First-principles data

At the DFT (PBEsol) level, 21H-carborundum (+2% equibiaxial strain in (0001)) shows an average volume per atom of 10.7 A^3/atom. As measured, unstrained SiC (24-layer polytype, R3m) has a volume of 10.37 Å³/atom (diffraction). According to MACE-MPA-0 (machine-learned potential), TiNb<sub>2</sub>TaC<sub>4</sub> (#10) has an average volume per atom of 11.0 A^3/atom. According to PET-MAD-S 1.6 (machine-learned potential), W (Fm-3m) has an average volume per atom of 16.1 A^3/atom. Experiment gives W (Im-3m) a volume of 15.85 Å³/atom (diffraction). At the r2SCAN meta-GGA level, YbAg<sub>2</sub> (#227) shows an average volume per atom of 21.1 A^3/atom. Experimentally, YbAg2 (Imma) has a volume of 22.93 Å³/atom (diffraction).